Simulation summary

cubic RhZr (Pm3̄m, No. 221) was studied in revPBE, where its density of states within about 0.2 eV of the Fermi level equals 0.979 states/eV per atom and its mean Fermi velocity equals 5.340 10⁵ m/s.
Within LDA, orthorhombic ordered W₀.₅Mo₀.₅ (Cmmm, No. 65) ((001) in-plane biaxial strain of -4.5%) is found to have a density of states within about 0.2 eV of the Fermi level of 0.560 states/eV per atom and a mean Fermi velocity of 8.074 10⁵ m/s.
Within PBE+D3(BJ)+U, monoclinic Cu₄O₂SeS (P2, No. 3) is found to have a density of states within about 0.2 eV of the Fermi level of 0.401 states/eV per atom.
tetragonal SnZnO₂ (P4̄m2, No. 115) was studied in PBE+D3(BJ), where its density of states within about 0.2 eV of the Fermi level equals 0.045 states/eV per atom.
Within r²SCAN+D3(BJ), LiC (P-6m2) is found to have a density of states within about 0.2 eV of the Fermi level of 0.299 states/eV per atom and an energy relative to the Immm structure of 1676 meV/atom.
Within LDA (VWN), trigonal Ge₂Al₂Te₅ (P3̄m1, No. 164) (under an applied pressure of 2 GPa) (remark: doubtful) is found to have a density of states within about 0.2 eV of the Fermi level of 0.142 states/eV per atom.
Within vdW-DF-C09, TaAs2 (I4/mmm) is found to have a density of states within about 0.2 eV of the Fermi level of 0.456 states/eV per atom.
Within WC, TiMoN2 (P-3m1) (on the lattice of HfMoN2) (remark: doubtful) is found to have a density of states within about 0.2 eV of the Fermi level of 0.296 states/eV per atom.
Ni4SiGe3 (Pm) (-2% uniaxial strain along [010]) was studied in PBEsol, where its density of states within about 0.2 eV of the Fermi level equals 0.276 states/eV per atom, its energy relative to the unstrained cell equals 1.934 meV/atom and its uniaxial stress, positive in tension equals -2.073 GPa.
A sheet of TaSnS4 (-1.5% uniaxial strain in its plane, at right angles to a shortest lattice vector) was studied in PBEsol, where its density of states within about 0.2 eV of the Fermi level equals 0.421 states/eV per atom, its energy relative to the unstrained cell equals 2.116 meV/atom and its uniaxial stress, positive in tension equals -1.149 N/m.
monoclinic MnFe₄Co₃ (Pm, No. 6) (uniaxial strain ∥ [001]: -1.5%) was studied in r2SCAN, where its density of states within about 0.2 eV of the Fermi level equals 0.401 states/eV per atom, its spin polarisation near the Fermi level equals -27.24 % and its largest spin moment on one atom equals 3.061 μB.
Within PBEsol, IrPtGeSi (Pmn21) is found to have a density of states within about 0.2 eV of the Fermi level of 0.143 states/eV per atom.
Experiment gives Cr3Si (Pm-3n) a shear modulus of 137 GPa and a Young's modulus of 351 GPa. cubic Cr₃Si (Fm3̄m, No. 225) was studied in PBEsol, where its density of states within about 0.2 eV of the Fermi level equals 0.859 states/eV per atom, its mean Fermi velocity equals 2.972 10⁵ m/s, its spin polarisation near the Fermi level equals -1.88 %, its shear modulus (Hill average) equals 93.44 GPa, its Young's modulus (Hill average) equals 247.3 GPa and its elastic constant C11 equals 301.9 GPa.
Ti2Ga2SnGe (P4mm) (-3.6% biaxial strain in the (001) plane, other dimensions held) was studied in PBEsol, where its density of states within about 0.2 eV of the Fermi level equals 0.530 states/eV per atom, its energy relative to the unstrained cell equals 34.82 meV/atom and its mean in-plane stress, positive in tension equals -9.680 GPa.
orthorhombic PdNiGeSi (Pmn2₁, No. 31) was studied in LDA, where its density of states within about 0.2 eV of the Fermi level equals 0.263 states/eV per atom.
trigonal PtCu₂ (P3̄m1, No. 164) ((0001) in-plane biaxial strain of +1.5%) was studied in PBE, where its density of states within about 0.2 eV of the Fermi level equals 0.387 states/eV per atom, its mean Fermi velocity equals 7.837 10⁵ m/s, its energy relative to the unstrained cell equals 5.883 meV/atom and its mean in-plane stress, positive in tension equals 4.495 GPa.
tetragonal ordered NiGa₀.₅Al₀.₅ (P4/mmm, No. 123) was studied in RPBE, where its density of states within about 0.2 eV of the Fermi level equals 0.443 states/eV per atom and its mean Fermi velocity equals 6.729 10⁵ m/s.
Pb2TiNbO6 (P4/mmm) was studied in PBE, where its density of states within about 0.2 eV of the Fermi level equals 0.243 states/eV per atom.
rock-salt TiC was studied in PBEsol, where its density of states within about 0.2 eV of the Fermi level equals 0.151 states/eV per atom and its mean Fermi velocity equals 5.609 10⁵ m/s.
Within AM05, orthorhombic PtNiSi₂ (Pmn2₁, No. 31) ((100) in-plane biaxial strain of -0.8%) is found to have a density of states within about 0.2 eV of the Fermi level of 0.277 states/eV per atom.
orthorhombic ordered Hf₀.₅Ti₀.₅Ge (Amm2, No. 38) (strained +1.5% in shear between [001] and [100]) was studied in PBE, where its density of states within about 0.2 eV of the Fermi level equals 0.451 states/eV per atom and its mean Fermi velocity equals 4.027 10⁵ m/s.
Within PBE, orthorhombic Sn₂Si (Imma, No. 74) (uniaxial strain ∥ [010]: +0.5%) is found to have a density of states within about 0.2 eV of the Fermi level of 0.109 states/eV per atom, an energy relative to the unstrained cell of 0.135 meV/atom and a uniaxial stress, positive in tension of 0.329 GPa.
Within PBEsol, rhombohedral YZrS₂ (R3̄m, No. 166) (under an applied pressure of 12 GPa) is found to have a density of states within about 0.2 eV of the Fermi level of 0.429 states/eV per atom and a mean Fermi velocity of 7.946 10⁵ m/s.
Within PBE, rhombohedral Mn₂Fe₄CdPb (R3̄m, No. 166) is found to have a density of states within about 0.2 eV of the Fermi level of 1.215 states/eV per atom, a spin polarisation near the Fermi level of -44.56 % and a largest spin moment on one atom of 2.733 μB.
monoclinic Zr₆Al₂CO (C2/m, No. 12) ((001) in-plane biaxial strain of +2.4%) was studied in LDA, where its density of states within about 0.2 eV of the Fermi level equals 0.658 states/eV per atom, its energy relative to the unstrained cell equals 15.75 meV/atom and its mean in-plane stress, positive in tension equals 5.945 GPa.
Within vdW-DF-cx, Pd3Bi2AlBr2 (I-4m2) is found to have a density of states within about 0.2 eV of the Fermi level of 0.319 states/eV per atom.
monoclinic Co₅PdNi (Cm, No. 8) ((001) in-plane biaxial strain of +2%) was studied in PBE, where its density of states within about 0.2 eV of the Fermi level equals 1.171 states/eV per atom, its spin polarisation near the Fermi level equals -74.00 %, its largest spin moment on one atom equals 1.794 μB, its energy relative to the unstrained cell equals 7.261 meV/atom and its mean in-plane stress, positive in tension equals 4.710 GPa.
Within optB88-vdW, hexagonal Mg₃Au (P6₃/mmc, No. 194) ((0001) in-plane biaxial strain of -0.8%) is found to have a density of states within about 0.2 eV of the Fermi level of 0.264 states/eV per atom, an energy relative to the unstrained cell of 1.256 meV/atom and a mean in-plane stress, positive in tension of -1.214 GPa.
orthorhombic Si₇C₃ (Imm2, No. 44) (under an applied pressure of 8 GPa) was studied in LDA, where its density of states within about 0.2 eV of the Fermi level equals 0.224 states/eV per atom.
monoclinic TaNbN (Cm, No. 8) ((001) in-plane biaxial strain of +1.6%) was studied in PBE, where its density of states within about 0.2 eV of the Fermi level equals 0.398 states/eV per atom, its energy relative to the unstrained cell equals 9.125 meV/atom and its mean in-plane stress, positive in tension equals 6.751 GPa.
dhcp Al (P6₃/mmc, No. 194) was studied in WC+SOC, where its density of states within about 0.2 eV of the Fermi level equals 0.412 states/eV per atom.
trigonal Cu₂CdSnO₄ (P3̄m1, No. 164) was studied in PBEsol (remark: doubtful: the average over energy may be far from the value at the Fermi level itself, and can even change the other way), where its density of states within about 0.2 eV of the Fermi level equals 0.431 states/eV per atom.